Computed values

crystal, symmetry, case, observed, theory, result
hexagonal C4 Cr3 Tc2(0001) surface, "P63/mmc, no. 194", treated as non-magnetic, -, r²SCAN, workfunction 4.3 eV
wurtzite-derived BeCN2, -, -, -, HSE06, calculated bandgap 6.9 eV
orthorhombic ordered In0.2Al0.8N, "Cmc21, no. 36", -, -, r2SCAN+rVV10, ΔHf -1.4 eV atom⁻¹
PbHg3Ti4O12, Im-3, -, "band gap = 2.12 eV (cubic A-site-ordered quadruple perovskite, powder, UV-Vis-NIR absorption)", r²SCAN, calculated smallest direct gap 2.03 eV
rhombohedral Ni1 O3 Pd1, "R3c, no. 161", -, -, "r2SCAN+U with the gap of HSE06, with independent particles", imaginary part of the film's refractive index at 365 nm 2.27; 365 nm refractive index (RI) of the film 2.99
K2AuAl3Te6, Ibam, -, -, HSE06, calculated smallest direct gap 1.57 eV
DyPdAgZn, F-43m, (110) surface, -, PBEsol, workfunction 3.8 eV
chalcopyrite CuBS2, -, carriers: electrons, -, "full matrix elements in PBEsol, on HSE06's bands", μe from full e–ph matrix elements 770 cm2/V·s
triclinic Ac3 Be4 O10 Sm1(11-2) surface, "P1, no. 1", -, -, r²SCAN, surface energy σ 1.3 J/m²
rhombohedral ordered Sn0.5Ge0.5Se, "R3m, no. 160", -, -, HSE06+D3, mean atomic volume 25 Å³/atom
tetragonal As1 Ga2 Li1 Te2, "I-4m2, no. 119", -, -, r2SCAN+rVV10, incompressibility 42 GPa
Ta2S, P63/mmc, -, Ta2S (Pbcm): volume = 17.35 Å³/atom (diffraction), optB86b-vdW, mean atomic volume 16 Å³/atom